[optB86b-vdW] Ta3AsSe5 (Cm): cell volume per atom = 21.7 Å^3/atom
[r²SCAN] Ca2Cu2ZnGe3 (P21/m): cell volume per atom = 18.9 Å^3/atom
[r2SCAN+rVV10] CsYZn3Se5 (R3m): cell volume per atom = 26.1 Å^3/atom
[r²SCAN] LaInSb2 (P4/nmm): cell volume per atom = 30.0 Å^3/atom
[r2SCAN+rVV10] Na2La2SnSe5 (C2/m): cell volume per atom = 27.9 Å^3/atom
[PBE] pyrite-type NiS2: cell volume per atom = 14.8 Å^3/atom; vs experimental value: volume 15.33 Å³/atom (diffraction)
[r2SCAN+rVV10] Cu2VPN4 (I-4): cell volume per atom = 10.2 Å^3/atom
[PBE] FeNbO4 (C2/m): cell volume per atom = 13.0 Å^3/atom; vs experimental value: volume 12.11 Å³/atom (diffraction)
[r²SCAN] CuGaBr4 (P-42c): cell volume per atom = 29.1 Å^3/atom
[r²SCAN] YFeNi4 (P-6m2): cell volume per atom = 13.7 Å^3/atom
[r²SCAN] Pd6HgAl (P4/mmm): cell volume per atom = 15.4 Å^3/atom
[r2SCAN+U] CoBrCl (Pna21): cell volume per atom = 28.6 Å^3/atom
[r²SCAN] GdMg5Ag4 (C2/m): cell volume per atom = 20.2 Å^3/atom
[PBE] URuSb (P-62m): cell volume per atom = 20.9 Å^3/atom
[HSE06] Cd4Te3Se (I-42m): cell volume per atom = 33.8 Å^3/atom
[r2SCAN+rVV10] PdICl (P21/c): cell volume per atom = 27.1 Å^3/atom
[r²SCAN] Li2ThN2 (P-3m1): cell volume per atom = 13.0 Å^3/atom; vs experimental value: Li2ThN2 (P-3): volume 13.11 Å³/atom (diffraction)
[r2SCAN+rVV10] Cs2RbIrCl6 (Fm-3m): cell volume per atom = 30.8 Å^3/atom
[r²SCAN] TiMo2N2 (P-3m1), no spin: cell volume per atom = 11.0 Å^3/atom
[r²SCAN] MgS2 (Pnnm): cell volume per atom = 19.4 Å^3/atom
[r²SCAN] Sb2O5 (C2/c): cell volume per atom = 11.5 Å^3/atom; vs experimental value: volume 11.37 Å³/atom (diffraction)
[r²SCAN] BaAlBO4 (P21/c): cell volume per atom = 12.6 Å^3/atom
[r²SCAN] WNiSi (Imma): cell volume per atom = 12.1 Å^3/atom
[r²SCAN] RbAcHgTe3 (Cmcm): cell volume per atom = 40.4 Å^3/atom